Computed values

Calculations on strontium iron fluoride (SrFe₂F₆) [C2/c] with r²SCAN+U yield a formation energy of -3.06 eV per atom.
With r2SCAN, we obtain for intermetallic YIrSn [Pnma] a formation energy of -0.91 eV per atom.
Calculations on Tl2Sn2S3 [C2/c] with r²SCAN+rVV10 yield a formation energy of -0.48 eV per atom.
Calculations on scandium americium oxide (Sc₆AmO₁₂) [R3̄] with r2SCAN yield a formation energy of -3.47 eV per atom.
With r2SCAN, we obtain for intermetallic Mg₂Co₃Ni [Cmcm] a formation energy of -0.02 eV per atom.
As measured, WS2 (P63/mmc) has a formation enthalpy of -259.4 kJ/mol (thermochemical tables). Calculations on tungsten sulfide (WS₂) [P2₁/m] with PBE yield a formation energy of -0.77 eV per atom.
With r2SCAN, we obtain for calcium praseodymium sulfide (CaPr₂S₄) [I4̄2d] a formation energy of -2.40 eV per atom.
Calculations on barium gold selenide (BaAu₂Se₂) [I4₁/amd] with PBE yield a formation energy of -0.90 eV per atom.
Calculations on intermetallic Ni₂BeBi [P4/nmm] with r²SCAN+rVV10 yield a formation energy of -0.16 eV per atom.
With r2SCAN, we obtain for NiMnC₃N₃ [C2/m] a formation energy of 0.14 eV per atom.
With r2SCAN, we obtain for cobalt platinum carbide (Co₁₂Pt₄C) [Im3̄m] a formation energy of 0.00 eV per atom.
With HSE06, we obtain for Ba3WO6 [I4/m] a formation energy of -2.69 eV per atom.
Calculations on tungsten iridium boride (W₂IrB₇) [P6̄m2] with r2SCAN yield a formation energy of -0.27 eV per atom.
With r2SCAN, we obtain for intermetallic ScMnCo₄ [F4̄3m] a formation energy of -0.24 eV per atom.
With r2SCAN, we obtain for TiVAl6 [P4/mmm] a formation energy of -0.38 eV per atom.
With r2SCAN, we obtain for lithium yttrium copper oxide (LiYCu₂O₄) [I4₁/a] a formation energy of -1.57 eV per atom.
Calculations on RaSrTi2O6 [Cmc21] with r2SCAN yield a formation energy of -3.32 eV per atom.
Calculations on PtBaGe₂Sb [I4mm] with r2SCAN yield a formation energy of -0.71 eV per atom.
Calculations on intermetallic RhIrAl₂ [P4/mmm] with r2SCAN yield a formation energy of -1.10 eV per atom.
Calculations on Zr₂B₂P [P6̄m2] with r2SCAN yield a formation energy of -1.08 eV per atom.
With r²SCAN+rVV10, we obtain for Cs2CaMgBi2 [Ibam] a formation energy of -0.78 eV per atom.
With r2SCAN, we obtain for rubidium strontium antimonide (RbSrSb) [P4/nmm] a formation energy of -0.96 eV per atom.
Calculations on intermetallic MgAu₄ [I4/m] with PBE yield a formation energy of -0.33 eV per atom.
Calculations on rubidium copper rhodium chloride (Rb₂CuRhCl₆) [P3̄m1] with HSEsol yield a formation energy of -1.37 eV per atom.
Experimentally, ScSb (Fm-3m) has a formation enthalpy of -224 kJ/mol (298 K, direct synthesis calorimetry). Calculations on NaCl-type ScSb with r2SCAN yield a formation energy of -1.12 eV per atom.
Calculations on ZnNi3Fe2O8 [Cm] with r2SCAN yield a formation energy of -1.40 eV per atom.
With PBE, we obtain for trirutile-type Ta₂NiO₆ a formation energy of -2.36 eV per atom.
With PBE, we obtain for B₂O₂S [I4₁] a formation energy of -1.67 eV per atom.
With r²SCAN+U, we obtain for iron osmium oxide (FeOsO₄) [Pnc2] a formation energy of -1.42 eV per atom.
Calculations on thallium palladium selenide (TlPd₃Se₅) [P31m] with r2SCAN yield a formation energy of -0.33 eV per atom.
With r2SCAN, we obtain for calcium platinum silicide (CaPtSi₃) [I4mm] a formation energy of -0.68 eV per atom.
Calculations on LaCo [P63/mmc] with r2SCAN yield a formation energy of -0.07 eV per atom.